MACE-MPA-0 (machine-learned potential) run on RuNi3Si8 in R-3m, no. 166 finished: modulus of rigidity (Hill average) = 35.67 GPa, Hill-averaged Young's modulus = 99.51 GPa, elastic stiffness coefficient c11 = 194.0 GPa, elastic stiffness coefficient c12 = 132.0 GPa, elastic stiffness coefficient c13 = 133.6 GPa, elastic stiffness coefficient c33 = 244.4 GPa
SevenNet-l3i5 (machine-learned potential) run on BaAl2 in Fd-3m, no. 227, constrained to the CaAl2 lattice finished: modulus of rigidity (Hill average) = 25.91 GPa, Hill-averaged Young's modulus = 71.89 GPa, elastic stiffness coefficient c11 = 166.5 GPa, elastic stiffness coefficient c12 = 76.45 GPa, elastic stiffness coefficient c44 = 17.59 GPa, ν_VRH = 0.387
PBE+D3(BJ) run on HfSSe in P3m1, no. 156 finished: modulus of rigidity (Hill average) = 27.13 GPa, Hill-averaged Young's modulus = 65.58 GPa, elastic stiffness coefficient c11 = 130.4 GPa, elastic stiffness coefficient c12 = 24.80 GPa, elastic stiffness coefficient c13 = 8.39 GPa
PET-OMAD-S (machine-learned potential) run on Ta3Al5 in P4/mmm, no. 123 finished: modulus of rigidity (Hill average) = 74.33 GPa, Hill-averaged Young's modulus = 189.1 GPa, elastic stiffness coefficient c11 = 192.8 GPa, elastic stiffness coefficient c12 = 130.2 GPa, elastic stiffness coefficient c13 = 90.09 GPa, elastic stiffness coefficient c33 = 238.7 GPa
SevenNet-l3i5 (machine-learned potential) run on ordered Ga0.625Al0.375As0.5Sb0.5 in Cm, no. 8 finished: modulus of rigidity (Hill average) = 22.68 GPa, Hill-averaged Young's modulus = 59.06 GPa
SevenNet-l3i5 (machine-learned potential) run on Fe4N in Pm-3m, no. 221 finished: modulus of rigidity (Hill average) = 54.90 GPa, Hill-averaged Young's modulus = 159.4 GPa, elastic stiffness coefficient c11 = 649.9 GPa, elastic stiffness coefficient c12 = 498.9 GPa, elastic stiffness coefficient c44 = 44.27 GPa; vs measured: Young's modulus 159 GPa (γ')
MACE-MPA-0 (machine-learned potential) run on Sn2Ge5C in P3m1, no. 156 finished: modulus of rigidity (Hill average) = 31.22 GPa, Hill-averaged Young's modulus = 80.63 GPa, elastic stiffness coefficient c11 = 103.2 GPa, elastic stiffness coefficient c12 = 43.48 GPa, elastic stiffness coefficient c13 = 41.05 GPa, elastic stiffness coefficient c33 = 123.6 GPa
PET-OMat-S (machine-learned potential) run on CuAu-ordered Al0.5Ga0.5As finished: modulus of rigidity (Hill average) = 39.62 GPa, Hill-averaged Young's modulus = 98.26 GPa, structural energy difference relative to the Pmn21 form = -4.22 meV per atom
PET-MAD-S 1.6 (machine-learned potential) run on La2Pd2Bi in P4/mbm finished: modulus of rigidity (Hill average) = 24.63 GPa, Hill-averaged Young's modulus = 65.39 GPa, elastic stiffness coefficient c11 = 95.95 GPa, elastic stiffness coefficient c12 = 43.07 GPa, elastic stiffness coefficient c13 = 46.74 GPa, elastic stiffness coefficient c33 = 105.6 GPa
SevenNet-0 (machine-learned potential) run on Sc2PtPdBi2 in R3m finished: modulus of rigidity (Hill average) = 18.35 GPa, Hill-averaged Young's modulus = 51.65 GPa, elastic stiffness coefficient c11 = 118.8 GPa, elastic stiffness coefficient c12 = 81.23 GPa, elastic stiffness coefficient c13 = 78.98 GPa, elastic stiffness coefficient c33 = 120.1 GPa
SevenNet-0 (machine-learned potential) run on Fe2PtCo in I4/mmm finished: modulus of rigidity (Hill average) = 33.91 GPa, Hill-averaged Young's modulus = 95.43 GPa, elastic stiffness coefficient c11 = 176.9 GPa, elastic stiffness coefficient c12 = 170.3 GPa, elastic stiffness coefficient c13 = 148.9 GPa, elastic stiffness coefficient c33 = 260.9 GPa
PET-MAD-S 1.6 (machine-learned potential) run on Li2AgAl in F-43m, no. 216 finished: modulus of rigidity (Hill average) = 27.21 GPa, Hill-averaged Young's modulus = 68.52 GPa, elastic stiffness coefficient c11 = 62.89 GPa, elastic stiffness coefficient c12 = 39.69 GPa, elastic stiffness coefficient c44 = 47.57 GPa, ν_VRH = 0.259
MACE-MPA-0 (machine-learned potential) run on CoFe2Pt4Ni5 in Pmm2, no. 25 finished: modulus of rigidity (Hill average) = 93.72 GPa, Hill-averaged Young's modulus = 245.6 GPa
DFT (PBE) run on GaP, at a pressure of 4 GPa finished: modulus of rigidity (Hill average) = 53.16 GPa, Hill-averaged Young's modulus = 134.2 GPa, elastic stiffness coefficient c11 = 142.8 GPa, elastic stiffness coefficient c12 = 69.70 GPa, elastic stiffness coefficient c44 = 68.35 GPa; vs measured: GaP (F-43m) at ambient pressure: shear modulus 55.3 GPa (isotropic average of measured elastic constants), Young's modulus 140 GPa, C12 62.03 GPa, C44 70.33 GPa (single crystal, 300 K); GaP (cubic ZnS structure, F-43m) at ambient pressure: C11 141.2 GPa
GFN1-xTB (tight binding) run on zinc-blende AlP in F-43m finished: modulus of rigidity (Hill average) = 38.00 GPa, Hill-averaged Young's modulus = 96.53 GPa, elastic stiffness coefficient c11 = 103.2 GPa, elastic stiffness coefficient c12 = 53.34 GPa, elastic stiffness coefficient c44 = 50.42 GPa, ν_VRH = 0.270
DFT (PBEsol) run on NaYF4 in R-3m, no. 166 finished: modulus of rigidity (Hill average) = 32.08 GPa, Hill-averaged Young's modulus = 80.21 GPa, elastic stiffness coefficient c11 = 130.5 GPa, elastic stiffness coefficient c12 = 45.24 GPa, elastic stiffness coefficient c13 = 25.22 GPa
PET-OMAD-S (machine-learned potential) run on TaMo2CN2 in P-6m2, no. 187 finished: modulus of rigidity (Hill average) = 197.3 GPa, Hill-averaged Young's modulus = 495.5 GPa, elastic stiffness coefficient c11 = 564.4 GPa, elastic stiffness coefficient c12 = 198.3 GPa, elastic stiffness coefficient c13 = 201.8 GPa, elastic stiffness coefficient c33 = 727.4 GPa
MACE-MPA-0 (machine-learned potential) run on Ba3HfZrO7 in I4mm, no. 107 finished: modulus of rigidity (Hill average) = 65.21 GPa, Hill-averaged Young's modulus = 166.2 GPa, elastic stiffness coefficient c11 = 232.2 GPa, elastic stiffness coefficient c12 = 64.99 GPa, elastic stiffness coefficient c13 = 72.96 GPa, elastic stiffness coefficient c33 = 218.6 GPa
PET-MAD-S 1.6 (machine-learned potential) run on Y2Sc5N7 in R-3m, no. 166 finished: modulus of rigidity (Hill average) = 147.2 GPa, Hill-averaged Young's modulus = 344.6 GPa, elastic stiffness coefficient c11 = 363.5 GPa, elastic stiffness coefficient c12 = 79.31 GPa, elastic stiffness coefficient c13 = 73.36 GPa, elastic stiffness coefficient c33 = 388.3 GPa
DFT (PBEsol) run on cubic perovskite ScLaO3 in Pm-3m finished: modulus of rigidity (Hill average) = 96.36 GPa, Hill-averaged Young's modulus = 243.5 GPa, elastic stiffness coefficient c11 = 356.1 GPa, elastic stiffness coefficient c12 = 79.09 GPa, elastic stiffness coefficient c44 = 75.31 GPa
MACE-MPA-0 (machine-learned potential) run on Pb2MgMoO6 in C2/m, no. 12 finished: modulus of rigidity (Hill average) = 54.04 GPa, Hill-averaged Young's modulus = 142.3 GPa, structural energy difference relative to the I4/m form = -2.01 meV per atom, ν_VRH = 0.317, longitudinal sound speed in the polycrystalline material = 5.022 km s⁻¹, S-wave velocity of the polycrystalline material = 2.600 km s⁻¹
DFT (PBEsol) run on Y2InN3 in P-3m1, no. 164 finished: modulus of rigidity (Hill average) = 95.69 GPa, Hill-averaged Young's modulus = 242.2 GPa, elastic stiffness coefficient c11 = 328.1 GPa, elastic stiffness coefficient c12 = 105.8 GPa, elastic stiffness coefficient c13 = 92.54 GPa
SevenNet-0 (machine-learned potential) run on ordered MgGe0.5Si0.5O3 in R3, no. 146 finished: modulus of rigidity (Hill average) = 93.67 GPa, Hill-averaged Young's modulus = 238.7 GPa, elastic stiffness coefficient c11 = 357.5 GPa, elastic stiffness coefficient c12 = 140.3 GPa, elastic stiffness coefficient c13 = 78.91 GPa, elastic stiffness coefficient c33 = 293.7 GPa
DFT (PBE) run on NbAs in I4_1md, no. 109, constrained to the NbP lattice finished: modulus of rigidity (Hill average) = 106.1 GPa, Hill-averaged Young's modulus = 279.3 GPa, elastic stiffness coefficient c11 = 387.6 GPa, elastic stiffness coefficient c12 = 232.0 GPa, elastic stiffness coefficient c13 = 193.0 GPa, elastic stiffness coefficient c33 = 300.1 GPa
MACE-MPA-0+D3(BJ) (machine-learned potential) run on AgLiS in Cmcm finished: modulus of rigidity (Hill average) = 13.23 GPa, Hill-averaged Young's modulus = 34.59 GPa, ν_VRH = 0.307, longitudinal sound speed in the polycrystalline material = 3.200 km s⁻¹, S-wave velocity of the polycrystalline material = 1.689 km s⁻¹, Θ_D (elastic) = 216.4 K
DFT (PBEsol) run on cubic WO3 finished: modulus of rigidity (Hill average) = 131.8 GPa, Hill-averaged Young's modulus = 335.8 GPa, structural energy difference relative to the P21/c form = 28.69 meV per atom, ν_VRH = 0.274, longitudinal sound speed in the polycrystalline material = 7.764 km s⁻¹
PET-OMAD-S (machine-learned potential) run on W2MoS9 in Cmmm, no. 65 finished: modulus of rigidity (Hill average) = 35.10 GPa, Hill-averaged Young's modulus = 90.86 GPa, ν_VRH = 0.294, longitudinal sound speed in the polycrystalline material = 5.588 km s⁻¹, S-wave velocity of the polycrystalline material = 3.017 km s⁻¹, Θ_D (elastic) = 334.2 K
r2SCAN meta-GGA run on Al2NP in Ima2, no. 46 (remark: doubtful) finished: modulus of rigidity (Hill average) = 69.84 GPa, Hill-averaged Young's modulus = 175.8 GPa, ν_VRH = 0.259, H_V (empirical estimate) = 10.54 GPa, longitudinal sound speed in the polycrystalline material = 8.848 km s⁻¹, S-wave velocity of the polycrystalline material = 5.047 km s⁻¹
MACE-MPA-0 (machine-learned potential) run on Pd6GeSi2 in P-62m, no. 189 finished: modulus of rigidity (Hill average) = 42.69 GPa, Hill-averaged Young's modulus = 118.0 GPa, elastic stiffness coefficient c11 = 222.2 GPa, elastic stiffness coefficient c12 = 154.8 GPa, elastic stiffness coefficient c13 = 151.6 GPa, elastic stiffness coefficient c33 = 167.7 GPa
Tersoff (force field) run on lonsdaleite Si finished: modulus of rigidity (Hill average) = 51.96 GPa, Hill-averaged Young's modulus = 132.4 GPa, elastic stiffness coefficient c11 = 172.3 GPa, elastic stiffness coefficient c12 = 69.28 GPa, elastic stiffness coefficient c13 = 51.81 GPa, elastic stiffness coefficient c33 = 189.8 GPa; vs measured: Si (Fd-3m): shear modulus 65 GPa, Young's modulus 170 GPa
DFT (PBE) run on defect chalcopyrite ZnGa2Se4 in I-4, no. 82 finished: modulus of rigidity (Hill average) = 23.62 GPa, Hill-averaged Young's modulus = 58.39 GPa, elastic stiffness coefficient c11 = 55.54 GPa, elastic stiffness coefficient c12 = 25.10 GPa, elastic stiffness coefficient c13 = 27.76 GPa
r2SCAN meta-GGA run on GaPO4 in I-4, no. 82 finished: modulus of rigidity (Hill average) = 20.24 GPa, Hill-averaged Young's modulus = 48.77 GPa, elastic stiffness coefficient c11 = 62.69 GPa, elastic stiffness coefficient c12 = -10.16 GPa, elastic stiffness coefficient c13 = 23.41 GPa